DFT results

compound, symmetry, case, functional, volume [Å³/atom], experimental value
ordered InP₀.₄As₀.₆, Cm, 1.5 GPa, r2SCAN+D3(BJ)-ATM, 26.5, -
SrHfPd₂, P4/mmm, -, DFT-r2SCAN, 21.7, -
niobium dioxide (NbO₂), Pa3̄, -, DFT-PBEsol, 10.6, NbO2 (I41/a): volume = 11.72 Å³/atom (diffraction)
BaVN₂, P4/nmm, -, DFT-PBEsol, 14.7, -
PdIn₂, Fm3̄m, -, SevenNet-l3i5 (machine-learned potential), 22.7, -
ordered Mg₀.₇₅Zn₀.₂₅Te, P4̄3m, -, DFT-r2SCAN, 32.4, -
Y4Bi3Sb, Cmmm, -, OFR2, 30.1, -
ordered Si₀.₅Ge₀.₂₅Sn₀.₂₅, Fmm2, "ε_[001] = +1%, uniaxial", PBE0, 25.4, -
calcium disulfide (CaS₂), I4/mcm, -, DFT-r2SCAN, 21.0, -
Zr₂SiN, R3̄m, -, DFT-PBEsol, 15.3, -
ordered Hf₀.₅Zr₀.₅B₂, Pmmm, 1/1 superlattice, DFT-PBEsol, 9.9, -
MgSnTe, F4̄3m, -, DFT-PBEsol, 31.4, -